First-principles data

1. R-MnO2: DFT-PBEsol (remark: not the ground state) a-axis lattice constant 8.954 Å, unit-cell parameter b 2.840 Å, unit-cell edge length c 4.643 Å, ρ 4.890 g cm⁻³, average nearest-neighbor distance 1.881 Å, shortest interatomic distance d_min 1.876 Å [lab value: a = 9.269 Å (single crystal, 295 K, single-crystal X-ray diffraction, on the paper's own axes), density 4.84 g/cm³ (ramsdellite, calculated from X-ray cell)]
2. W3Mo2C2P3 (P3m1, #156), tantalum at the molybdenum position (site 2 of 2), 16.7% Ta-doped: DFT-r2SCAN a-axis lattice constant 3.092 Å, unit-cell edge length c 15.51 Å, average distance from the dopant site to its 6 nearest neighbors 2.374 Å, relative change in mean atomic volume 0.617 %
3. Ti, (0001)-cut slab, ≈14-Å-thick layer: DFT-PBE a-axis lattice constant 2.934 Å, average nearest-neighbor distance 2.779 Å, geometric thickness (center to center of the outermost atoms) 11.39 Å
4. Rh2O3 (R-3c, #167), phosphorus at the oxygen position, 8.33% P-doped: DFT-PBE a-axis lattice constant 5.276 Å, unit-cell edge length c 14.20 Å, average distance from the dopant site to its 4 nearest neighbors 2.170 Å, relative change in mean atomic volume 4.798 %